2H-Se2W by GFN1-xTB (tight binding) → cell volume per atom 19 Å³/atom; vs experiment: volume = 20.15 Å³/atom (diffraction)
monoclinic Te3Ti (space group P2_1/m) by HSE06+D3(BJ) → density of states within about 0.2 eV of the Fermi energy 0.230 states/eV per atom
ordered chalcopyrite P2SnZn, +3% uniaxial strain along [110] by GLLB-SC → calculated energy band gap 1.4 eV; vs experiment: unstrained P2SnZn (I-42d): band gap = 1.66 eV (298 K, direct)
trigonal BeHgTe3Zn (space group P3m1) by HSE12s → calculated lowest direct band-gap energy E_dir 1.520 eV, orientationally averaged effective hole mass (harmonic average) 0.256 m_0
SeP2O6F2 (space group P-3) by SevenNet-l3i5+D3(BJ) (machine-learned potential) → heat of formation -1.8 eV/atom
rhombohedral LiO6Sc2Ta (space group R3) by r2SCAN → heat of formation -3.4 eV/atom
L12 NiAu3 (space group Pm-3m) by PET-OMat-S (machine-learned potential) → cell volume per atom 16 Å³/atom
ZnHgWO4 (space group Cc) by PBEsol → bulk elastic modulus 65 GPa
tetragonal AgRuTiY (space group P4mm), on the lattice of YScRuAg by r2SCAN → phonon resistivity ρph perpendicular to c at T = 300 K 50.95 uOhm cm, c-axis electron-phonon resistivity at 300 K 47.31 uOhm cm, electron-phonon mass enhancement parameter λ 0.531, electronic mean free path ℓ at 300 K 3.165 nm
cubic PdSnZr (space group F-43m), +2% biaxial strain in the (111) plane by r2SCAN (remark: without LO-TO splitting) → top zone-centre optical mode 195 cm^-1
chalcopyrite ZnSnN2 (space group I-42d), -1% biaxial strain in the (001) plane by r2SCAN+D3(BJ) → cell volume per atom 13 Å³/atom
triclinic STeZn2 (space group P1) by r2SCAN+D3(BJ) → cell volume per atom 24 Å³/atom